DFT results

Within MACE-MPA-0 (machine-learned potential), ordered Al0.25Sc0.5In0.25N in P2/m is found to have a volume of 11 Å³/atom.

Within WC, MnCu3 in Pm-3m (remark: not the ground state) is found to have a volume of 12 Å³/atom.

Ti4RuAu in P4/mmm was studied in r2SCAN, where its volume equals 16 Å³/atom.

Within CHGNet 0.3.0 (machine-learned potential), Ge2STe in I-42d is found to have a volume of 26 Å³/atom.

Within r2SCAN, InGaAlN3 in Pmm2 (ordered, space group Pmm2, 20% unlike pairs) is found to have a volume of 12 Å³/atom.

Within rev-vdW-DF2, NbTe2 in P63/mmc (+1% biaxial strain parallel to (0001)) is found to have a volume of 26 Å³/atom. In experiments on unstrained NbTe2 (C2/m), the volume is 26.20 Å³/atom (diffraction).

PbSnS2 in Amm2 was studied in rev-vdW-DF2, where its volume equals 26 Å³/atom.

Within r2SCAN+D4, C4H5F3O3 in P-1 (under 3 GPa) is found to have a volume of 8 Å³/atom. As measured, C4H5F3O3 (P-1) at ambient pressure has a volume of 9.98 Å³/atom (100 K, diffraction).

Within PBEsol, ordered AgSnSi0.5Ge0.5Se4 in C2 (-3% biaxial strain parallel to (010)) is found to have a volume of 28 Å³/atom.

Mg2CdZnS4 in P3m1 (-1.2% biaxial strain in the (0001) plane) was studied in MACE-MPA-0 (machine-learned potential), where its volume equals 23 Å³/atom.

La4GeTeSe2 in I4/mmm was studied in PBEsol, where its volume equals 29 Å³/atom.

Within PET-OMat-S (machine-learned potential), Fe4Mn3Ni in Pmmm is found to have a volume of 11 Å³/atom.

SnV2Te3Se3 in P3m1 was studied in rev-vdW-DF2, where its volume equals 25 Å³/atom.

Co2Ni3Pt5Cu6 in P1 (P1 order with 59% unlike pairs) was studied in PBEsol, where its volume equals 12 Å³/atom.

Within HSE06, Sc2CoAs in Amm2 (+2.4% biaxial strain parallel to (010)) is found to have a volume of 18 Å³/atom.

Within PET-OMat-S (machine-learned potential), Fe3Cu4 in R3 is found to have a volume of 12 Å³/atom.

Within PET-MAD-S 1.6 (machine-learned potential), BaYBi in I4/mmm is found to have a volume of 37 Å³/atom.

Within PBEsol, AuLiS in Cmcm is found to have a volume of 19 Å³/atom. In the lab, AuLiS (Fddd) shows a volume of 18.69 Å³/atom (153 K, diffraction).

CdZn4S2Se3 in Imm2 (-1% biaxial strain in the (100) plane) was studied in HSE06, where its volume equals 23 Å³/atom.

Within PBEsol, Nb2Se5 in C2/m is found to have a volume of 26 Å³/atom.

Within PBEsol, AlB3N3P in Amm2 is found to have a volume of 9 Å³/atom.

C4H10N2S4 in P21/c was studied in r2SCAN+D3(BJ), where its volume equals 12 Å³/atom.

Within r2SCAN, NpPt in Cmcm is found to have a volume of 23 Å³/atom.

Within PBEsol, Ti3NbNi2 in P4/mmm is found to have a volume of 14 Å³/atom.